compound; space group; system; lab value; theory; remark; result
calciotantite (CaTa4O11); -; geometry optimized with r2SCAN; band gap = 4.4 eV (powder); LAK; -; calculated band gap 4.31 eV
fluorapatite (calcium fluoride phosphate); -; -; a = 9.37, c = 6.88 Å (apatite); vdW-DF3-opt2; -; "lattice constant a 9.356 Å; lattice constant c 6.855 Å"
pyrite-type MnSe2; Pa-3; -; -; PBE0; -; calculated least direct gap 2.68 eV
orthorhombic KY(TeO3)2; Pnma, No. 62; -; a = 13.563, b = 5.991, c = 8.56 Å (298 K, diffraction, on the paper's own axes); r²SCAN+D4; -; "lattice constant a 13.512 Å; lattice constant b 6.011 Å; lattice constant c 8.446 Å"
PdCrO2 delafossite; -; -; -; r²SCAN+U; -; "isotropic shear modulus 73.0 GPa; isotropic Young's modulus 194 GPa; isotropic Poisson's ratio 0.329; elastic constant C11 259 GPa; elastic constant C12 106 GPa; elastic constant C13 134 GPa"
vysotskite (palladium sulfide); P42/m, No. 84; -; a = 6.443, c = 6.623 Å (tetragonal); r²SCANh; -; "lattice constant a 6.457 Å; lattice constant c 6.622 Å"
rock-salt SrO; Fm-3m; -; formation enthalpy = -592 kJ/mol, or -3.068 eV/atom (298 K, Kubaschewski thermochemical tables); BEEF-vdW; -; energy of formation -2.83 eV/atom
monteponite (cadmium oxide); -; -; zone-centre LO phonon = 65.5 meV; MS2; the same as without the splitting, since it is a metal in MS2; highest phonon at Γ with LO-TO splitting 262 cm⁻¹
ZnWO4; P2/c; -; refractive index = 2.2; PBE0; of the electrons alone, at long wavelengths; "refractive index 2.10; birefringence 0.140"
C15 HfV2; Fd-3m, No. 227; -; Debye temperature = 187 K (Laves phase, calorimetric); rev-vdW-DF2; -; "longitudinal speed of sound 4.00 km/s; transverse speed of sound 0.557 km/s; Debye temperature 75.0 K"
orthorhombic CsPbBr3; Pnma; -; a = 5.874 Å (perovskite, on the paper's own axes); BEEF-vdW; -; "lattice constant a 8.589 Å; lattice constant b 12.052 Å; lattice constant c 8.346 Å"
tetragonal Zn3As2 (zinc arsenide); P42/nmc, No. 137; geometry optimized with r2SCAN; Zn3As2 (I41/acd): band gap = 1.0 eV; B3LYP; -; calculated least direct gap 0.82 eV
Bi2I4O13; P212121; -; a = 5.683, b = 12.394, c = 16.849 Å (163 K, diffraction, on the paper's own axes); SCAN; -; "lattice constant a 5.734 Å; lattice constant b 12.355 Å; lattice constant c 16.917 Å"
tetragonal TlGaTe2 (thallium gallium telluride); I4/mcm, No. 140; -; -; r²SCAN+rVV10; -; cohesive energy 3.04 eV per atom
Magnéli phase V5O9; -; -; a = 5.467, b = 7.007 Å (X-ray diffraction, on the paper's own axes); revPBE+D3; -; "lattice constant a 5.456 Å; lattice constant b 6.998 Å; lattice constant c 8.354 Å; cell angle α 69.15 degrees; cell angle β 75.21 degrees; cell angle γ 70.96 degrees"
orthorhombic BaMgF4 (barium magnesium fluoride); Cmc21, No. 36; -; shear modulus = 33.18 GPa (orthorhombic, 293 K, Hill average of measured single-crystal constants, ultrasonic pulse), Poisson's ratio = 0.269 (orthorhombic, 293 K, Hill average of measured single-crystal constants, ultrasonic pulse); HSE06+D3; -; "isotropic shear modulus 34.1 GPa; isotropic Young's modulus 86.7 GPa; isotropic Poisson's ratio 0.269; elastic constant C11 145 GPa; elastic constant C12 36.3 GPa; elastic constant C13 68.6 GPa"
monoclinic Na2In2GeS6; Cc, No. 9; -; a = 12.165, b = 7.821, c = 12.236 Å (single crystal, 293 K, single-crystal X-ray diffraction, on the paper's own axes); optB86b-vdW; -; "lattice constant a 12.182 Å; lattice constant b 7.810 Å; lattice constant c 12.337 Å; cell angle β 109.02 degrees"
β-iron(II) sulfate; -; -; FeSO4 (orthorhombic, Cmcm): ordered moment = 4.1 μB (for Fe, 4.2 K); r²SCAN; -; spin moment of Fe 3.38 μB
layered perovskite Sr2RuO4; I4/mmm; -; -; r²SCAN+D3; -; energy of formation -2.40 eV/atom
tetragonal Pb2MnO4; P-421c, No. 114; -; a = 12.773, c = 5.142 Å (diffraction); SCAN; -; "lattice constant a 12.836 Å; lattice constant c 5.123 Å"
galena (PbS); Fm-3m; -; bulk modulus = 52.88 GPa (galena, 298 K); r²SCAN+D4; -; bulk modulus 59 GPa
Pd (palladium); -; -; -; vdW-DF2; -; net moment 0.34 μB/atom
tetragonal RhGa3; P42/mnm, No. 136; -; a = 6.481, c = 6.527 Å (powder XRD); revTPSS; -; "lattice constant a 6.471 Å; lattice constant c 6.511 Å"
monoclinic bismuth(III) oxide; -; -; formation enthalpy = -137.8 kcal/mol; PBE0; -; energy of formation -1.13 eV/atom
CaB4O7; P21/c; -; -; vdW-DF-cx; -; volume 9.9 Å³/atom
monoclinic Na2Ti3O7 (sodium trititanate); P21/m, No. 11; -; volume = 12.16 Å³/atom (diffraction); HSE06; -; volume 12.1 Å³/atom
cubic double perovskite barium magnesium tungstate; -; geometry optimized with r2SCAN; -; HISS; -; calculated band gap 5.03 eV
alpha-Li2IrO3; C2/m; -; -; r²SCANh; -; energy of formation -1.56 eV/atom
columbite manganese niobate; -; -; volume = 11.73 Å³/atom (diffraction); r²SCAN+D4; -; volume 11.6 Å³/atom
orthorhombic BaTm2CuO5; Pnma, No. 62; -; -; HSEsol; 4f levels left out; calculated least direct gap 3.70 eV
LuAg2; I4/mmm; -; -; BLYP; -; energy of formation -0.35 eV/atom
orthorhombic LuNiC2; Amm2, No. 38; -; -; r²SCAN; -; energy of formation -0.40 eV/atom